Simulation summary

| formula | symmetry | system | experiment | functional | remark | result |
|---|---|---|---|---|---|---|
| Co4P4SeS3 | R3 | -1.2% equibiaxial strain in (10-10) | - | r2SCAN meta-GGA | - | static k value 21 |
| Mo2TiS3Se3 | R3 | - | - | MS-B86bl | doubtful: it includes the strain energy of another functional's geometry | formation energy -0.6 eV/atom |
| Zr2GeSiO8 | C2/m | - | - | DFT (PBEsol) | - | formation energy -2.7 eV/atom |
| potassium silver antimonide K2AgSb | Cmcm | -0.75% axial strain in the [100] direction | - | r2SCAN meta-GGA | - | lowest optical-branch frequency at the BZ center (negative for an imaginary mode) 55.77 cm^-1; mean electronic dielectric constant ε∞ 6.492; zero-frequency electronic refractive index (directional average) 2.548 |
| Sr2Fe2OS2H2 | I4/mmm | - | - | HSE06 hybrid DFT | without LO-TO splitting | maximum zone-center phonon frequency (no LO-TO splitting) 946 cm^-1 |
| strontium hafnium nitride SrHfN2 | P4/nmm | - | - | HSE06 hybrid DFT | - | average volume per atom 17 A^3/atom |
| Li4Sr3SnSiN6 | Cm | - | - | r2SCAN meta-GGA | - | electron effective mass m* 0.35 mₑ |
| Y2AgSi | Amm2 | - | - | MACE-MPA-0 (machine-learned potential) | - | Voigt–Reuss–Hill shear modulus 29.32 GPa; E_VRH 76.41 GPa; ν (Hill average) 0.303; longitudinal wave speed cL in a polycrystal 4.358 km/s; speed of sound (shear waves, polycrystal) 2.318 km/s; θD from the mean sound velocity 267.8 K |
| delta-AuSn | P63/mmc | +3% axial strain in the [1-100] direction | - | r2SCAN meta-GGA | - | lowest optical-branch frequency at the BZ center (negative for an imaginary mode) 45.72 cm^-1 |
| intermetallic HfRhNiCu | Pmmm | +1.6% equibiaxial strain in (001) | - | WC | - | mean density of states in a window of roughly ±0.2 eV centred on EF 0.270 states/eV per atom; avg. Fermi velocity vF 3.114 10⁵ m/s; average in-plane stress (tensile positive) 4.549 GPa |
| lithium oxide Li2O | Fm-3m | under uniaxial strain of +4.5% in the [001] direction, other dimensions fixed | unstrained Li2O (antifluorite, Fm-3m): highest zone-centre phonon 520 cm⁻¹ (powder, Raman spectroscopy) | PBEsol+D3(BJ) | without LO-TO splitting | maximum zone-center phonon frequency (no LO-TO splitting) 569 cm^-1 |
| scheelite-type HfSiO4 | - | +1.2% equibiaxial strain in (110) | unstrained HfSiO4 (scheelite type, I41/a): a = 4.719, c = 10.433 Å, density 7.76 g/cm³ | r2SCAN meta-GGA | - | length of lattice vector c 10.59 Å; mass per unit volume 7.591 g/cm³; nearest-neighbor distance averaged over all atoms 1.731 Å; d_min(Si–first shell) 1.650 Å; distance from silicon to the furthest atom in its first coordination sphere 1.658 Å; perpendicular strain ε⊥ along the (110) normal -0.811 % |
| intermetallic AgCu | P4/mmm | - | - | HSE06 hybrid DFT | - | bulk elastic modulus 103 GPa |
| InAlPAs | Cc | - | - | rev-vdW-DF2 | - | average volume per atom 25 A^3/atom |
| magnesium cadmium zinc oxide MgCdZnO3 | P3m1 | - | - | DFT (PBEsol) | without LO-TO splitting | maximum zone-center phonon frequency (no LO-TO splitting) 589 cm^-1 |
| Hf4CN | Cmmm | - | - | DFT (PBEsol) | - | lowest optical-branch frequency at the BZ center (negative for an imaginary mode) 44.61 cm^-1 |
| Hf3S5Se | Cm | - | - | HSE06+D3(BJ) | - | formation energy -1.8 eV/atom |
| CdO | Fm-3m | - | volume 12.94 Å³/atom (diffraction) | LAK | - | average volume per atom 14 A^3/atom |
| Na2ClBr | P4/mmm | - | - | PBEsol+D3(BJ) | - | average volume per atom 23 A^3/atom |
| Sc3CuO6 | P-1 | - | - | DFT (PBEsol) | - | average volume per atom 11 A^3/atom |
| Y2GeS | R-3m | - | - | DFT (PBEsol) | - | C13 57.54 GPa; C33 128.6 GPa; C44 71.05 GPa; ν (Hill average) 0.270; longitudinal wave speed cL in a polycrystal 5.117 km/s; speed of sound (shear waves, polycrystal) 2.871 km/s |
| intermetallic ZrV2Al2 | P4/mbm | - | - | r²SCAN+SOC | - | average volume per atom 16 A^3/atom |
| potassium gold iodide K5AuI4 | C2/m | - | - | r²SCAN+SOC | doubtful: it includes the strain energy of another functional's geometry | formation energy -1.5 eV/atom |
| yttrium scandium indium nitride YScInN3 | P3m1 | -2.25% equibiaxial strain in (10-10) | - | DFT (PBEsol) | - | average volume per atom 12 A^3/atom |